DFT results

Task: estimate the HSE06 result for spinel CdCr2Se4 in Fd-3m (on the r2SCAN structure) (remark: on the structure from r²SCAN, of the electrons alone, at long wavelengths).
Answer: refractive index 2.96 and birefringence 0.000
In the lab, it shows a refractive index of 3.02 (spinel, 298 K).

Q: What does SCAN give for CASN in Cc?
A: The formation energy is -1.55 eV per atom.

Task: estimate the BEEF-vdW result for scheelite-type CaMoO4 in I41/a.
Answer: bulk modulus 67 GPa
In the lab, CaMoO4 (I41/a) shows a bulk modulus of 81.5 GPa (powellite (scheelite type), K' fixed at 4, high-pressure X-ray diffraction).

Q: What does r²SCAN give for tetragonal strontium dicarbide in I4/mmm?
A: The formation energy is -0.13 eV per atom.
Measurements on it find a formation enthalpy of -18 kcal/mol (298 K).

Q: What does revPBE give for 2H-tungsten diselenide (remark: it relaxed far from the starting structure; the highest polar mode's)?
A: The TO phonon at Γ is 295 cm⁻¹.

Task: estimate the rVV10 result for slaked lime in P-3m1.
Answer: lattice constant a 3.597 Å and lattice constant c 4.800 Å
Experiment gives it a = 3.593, c = 4.909 Å (portlandite (CdI2 type), 299 K, X-ray diffraction).

Q: What does BEEF-vdW give for CsCuZrS3 in Cmcm?
A: The formation energy is -1.31 eV per atom.

Q: What does vdW-DF-cx give for L12 Zr3Al?
A: The elastic constant C33 is 156 GPa, the elastic constant C44 is 79.4 GPa and the elastic constant C66 is 79.4 GPa.

Q: What does SCAN give for YAu3 in Pmmn?
A: The formation energy is -0.86 eV per atom.

Q: What does BLYP give for alpha-MnS in Fm-3m?
A: The calculated band gap is 0.82 eV.

Q: What does r2SCAN+U give for KV4O10 in Cmcm?
A: The lattice constant a is 3.645 Å, the lattice constant b is 11.515 Å and the lattice constant c is 18.982 Å.
Experiment gives it a = 3.678, b = 11.612, c = 18.633 Å (diffraction, on the paper's own axes).

Task: estimate the PBE+D3 result for orthorhombic antimony triselenide in Pnma (remark: of the electrons alone, at long wavelengths).
Answer: refractive index 4.64 and birefringence 1.13
Measurements on it find a refractive index of 4.05 (at 1550 nm, crystalline state, ellipsometry).

Q: What does optB86b-vdW give for Ce3Pd3Bi4 in I-43d?
A: The volume is 24.8 Å³ per atom.

Task: estimate the RPBE result for Heusler Pd2HfIn.
Answer: volume 18.4 Å³ per atom

Task: estimate the r2SCAN0 result for chalcopyrite AgGaSe2 in I-42d.
Answer: calculated band gap 2.41 eV
Experiment gives AgGaSe2 (I-42d) a band gap of 1.79 eV.

Task: estimate the PBEsol result for Tl4Ta2S11 in P-1.
Answer: formation energy -0.57 eV per atom